Computed values

crystal & space group & case & functional & remark & result & experiment \\
\hline
MgHfTa$_{2}$O$_{8}$ & C2 & uniaxial strain ∥ [001]: +0.5% & PBE & - & V/N 11.3 Å^3/atom & - \\
PbCaFeNbO$_{6}$ & F-43m & - & RPBE & - & magnetic moment per atom 0.49 Bohr magnetons per atom & - \\
W4MoN5 & P-6m2 & +3% uniaxial strain along [0001] & revPBE & - & mean density of states in a window of roughly ±0.2 eV centred on E$_{F}$ 0.571 states/eV per atom & - \\
ordered Nb$_{0.5}$Ta$_{0.5}$O$_{2}$ & Pmn2$_{1}$ & - & r2SCAN+rVV10 & doubtful: it includes the strain energy of another functional's geometry & formation energy per atom -2.87 eV per atom & - \\
ordered Si$_{0.5}$Ge$_{0.5}$ & Pm & uniaxial strain ∥ [010]: -0.8% & PW91 & doubtful: the gap is so narrow that the bands may be inverted & hole eff. mass (directional harmonic avg.) 0.141 m₀ & - \\
Ga3P2As & P3m1 & +2.25% uniaxial strain along [0001] & HSE06@PBE & - & calculated lowest direct bandgap 2.097 eV & - \\
Na$_{2}$Ti$_{2}$Sb$_{2}$O & I4/mmm & +2.4% isotropic strain within the (110) plane & PBE & - & ε$_{⊥}$ (normal to the (110) plane) -1.695 % & - \\
GaAl$_{2}$N$_{3}$ & Cm & - & GLLB-SC & - & average electron effective mass 0.29 m₀ & - \\
B$_{2}$AsSb & P3m1 & - & PBEsol & - & V/N 15.8 Å^3/atom & - \\
GeSi3 & R-3m & - & PBE & - & calculated band gap E$_{g}$ 0.58 eV & - \\
magnesia & Fm-3m & - & PBE & - & G$_{H}$ 118.0 GPa; Young's modulus (Voigt–Reuss–Hill average) 280.5 GPa; total energy per atom referenced to the wurtzite (B4) structure -69.88 meV per atom; Poisson's ratio (Voigt–Reuss–Hill average) 0.189; longitudinal sound speed in the polycrystalline material 9.399 km s⁻¹ & shear modulus 130.3 GPa (rock salt, single crystal, 300 K, Brillouin light scattering with XRD), Young's modulus 310 GPa (ceramic, typical value), Poisson's ratio 0.18 (cubic), longitudinal speed of sound 9.696 km/s (rock salt, 293 K, Hill average of single-crystal constants, resonance) \\
ordered PbS$_{0.5}$Te$_{0.5}$ & Pmm2 & +1.5% isotropic strain within the (100) plane & PBEsol & doubtful: the gap is so narrow that the bands may be inverted & hole eff. mass (directional harmonic avg.) 0.113 m₀ & - \\
GeSc2Se2Te2 & I-4m2 & - & WC & - & formation energy per atom -1.03 eV per atom & - \\
VCl$_{2}$I$_{2}$ & Cmmm & cell parameters taken from TaCl$_{2}$I$_{2}$ & LDA & doubtful: the gap is so narrow that the bands may be crossed or inverted & calculated band gap E$_{g}$ 0.07 eV & - \\
ordered Cd$_{0.5}$Zn$_{0.5}$Te & R-3m & - & LDA & - & V/N 24.4 Å^3/atom & - \\
NaAgCl$_{2}$ & P4/mmm & - & PBEsol & - & bulk modulus B 42 GPa & - \\